HSE06@PBE gives WO3 [Pm-3m] a calculated minimum direct band gap of 3.205 eV. Experimentally, WO3 (P21/c) has a smallest direct gap of 3.5 eV (direct optical gap, photoelectrochemical).
PET-OMat-S (machine-learned potential) gives orthorhombic CrVO4 ((010) in-plane biaxial strain of +0.8%) (remark: not the ground state) an energy relative to the unstrained structure of 1.002 meV atom⁻¹ and an average in-plane stress (tensile positive) of 1.619 GPa.
DFT-PBE predicts that AuBe5-type HfNi5 (ε_[110] = -3%, uniaxial) has a density of states within about 0.2 eV of the Fermi energy of 1.120 states/eV per atom, an energy relative to the unstrained structure of 9.092 meV atom⁻¹ and a uniaxial stress σ (positive in tension) of -7.782 GPa.
DFT-PBEsol gives Cd6TeS2Se3 [C2] a calculated electronic band gap of 0.54 eV.
r2SCAN+SOC predicts that ordered W0.125Mo0.875N [P3m1] ((0001) in-plane biaxial strain of +1%) has a density of states within about 0.4 eV of the Fermi energy of 0.354 states/eV per atom, an energy relative to the unstrained structure of 3.765 meV atom⁻¹ and an average in-plane stress (tensile positive) of 5.847 GPa.
DFT-PBE gives TbV3Ga2 [P-62m] a ΔHf of -0.10 eV/atom.
DFT (LDA) gives Ag3CuCl2Br2 [R-3m] (pressurized to 1 GPa) a volume of 18.9 Å³ per atom.
SevenNet-l3i5 (machine-learned potential) gives a sheet of Sb2Ge3O9 (+1% uniaxial strain in its plane, at right angles to a shortest lattice vector) an energy relative to the unstrained structure of 0.172 meV atom⁻¹ and a uniaxial stress (tension positive) of 0.173 N/m.
DFT-PBE gives HfSnO4 [R-3m] a D_calc of 8.964 g/cm³, a mean nearest-neighbor separation of 2.196 Å, a lattice constant a of 3.560 Å, a cell parameter along the c axis of 18.29 Å and a mean distance d_avg of the 8 nearest atoms from the Sn site of 2.218 Å.
DFT-PBEsol predicts that HfZr3WC5 [R3m] (uniaxial [11-20] strain of +3%, laterally clamped) has a mean nearest-neighbor separation of 2.275 Å, a min. Hf–1NN distance of 2.285 Å and a longest Hf bond length in the first coordination shell of 2.343 Å.
SCAN gives La2Ni2I [P-6m2] a density of states within about 0.2 eV of the Fermi energy of 0.924 states/eV per atom.
DFT-PBE predicts that MnZn3 [P4/mmm] ((100) in-plane biaxial strain of +1.5%) has a calculated electronic band gap of 0.00 eV.
HSE06@PBE gives ordered GaSe0.625S0.375 [P3m1] ((0001) in-plane biaxial strain of -3%) a calculated electronic band gap of 2.09 eV.
TPSS gives ordered Sn0.75Si1.25GeC [Pm] a density of states within about 0.4 eV of the Fermi energy of 0.286 states/eV per atom.
DFT-PBE predicts that FeNiB2 [I-4m2] ((001) in-plane biaxial strain of -3.6%) has a total magnetic moment per atom of 0.32 μ_B/atom.
PBE+D3 gives Sb2S [P4/nmm] (in the unit cell of Sb2Se) a density of states within about 0.2 eV of the Fermi energy of 0.610 states/eV per atom.
DFT (r2SCAN) gives cubic NiO (remark: doubtful) a volume of 8.7 Å³ per atom. When NiO (Fm-3m) is measured, the volume is 9.12 Å³/atom (diffraction).
SCAN predicts that LiLaSnP2 [Pmmm] (remark: doubtful: it includes the strain energy of another functional's geometry) has a ΔHf of -0.80 eV/atom.
rev-vdW-DF2 gives a sheet of GeSb2S4 (remark: doubtful) an E_vac − E_CBM of 6.11 eV.
DFT-PBE gives LaAgO3 [Pm-3m] (remark: doubtful: it includes the strain energy of another functional's geometry) a ΔHf of -1.52 eV/atom.
DFT-PBEsol gives ordered GeSe0.5Te0.5 [R-3m] a volume of 23.6 Å³ per atom.
GFN1-xTB (tight binding) gives ordered Si0.5Ge0.5 [P-6m2] ((10-10) in-plane biaxial strain of +1.6%) (remark: without LO-TO splitting) a highest Γ-point phonon frequency of 422 cm⁻¹. Experiment gives Si0.5Ge0.5 (diamond-type random alloy, Fd-3m) a highest zone-centre phonon of 490 cm⁻¹ (film, 300 K, Raman scattering).
DFT-PBEsol predicts that CaMgW2O8 [I-4] has a volume of 11.8 Å³ per atom.
PBE0@PBE predicts that ordered Cd0.5Zn0.5S0.5Se0.5 [Pmm2] has a calculated electronic band gap of 2.51 eV. Experimentally, Cd0.5Zn0.5S0.5Se0.5 (wurtzite, P63mc) has a band gap of 2.45 eV (film, 300 K, optical transmission).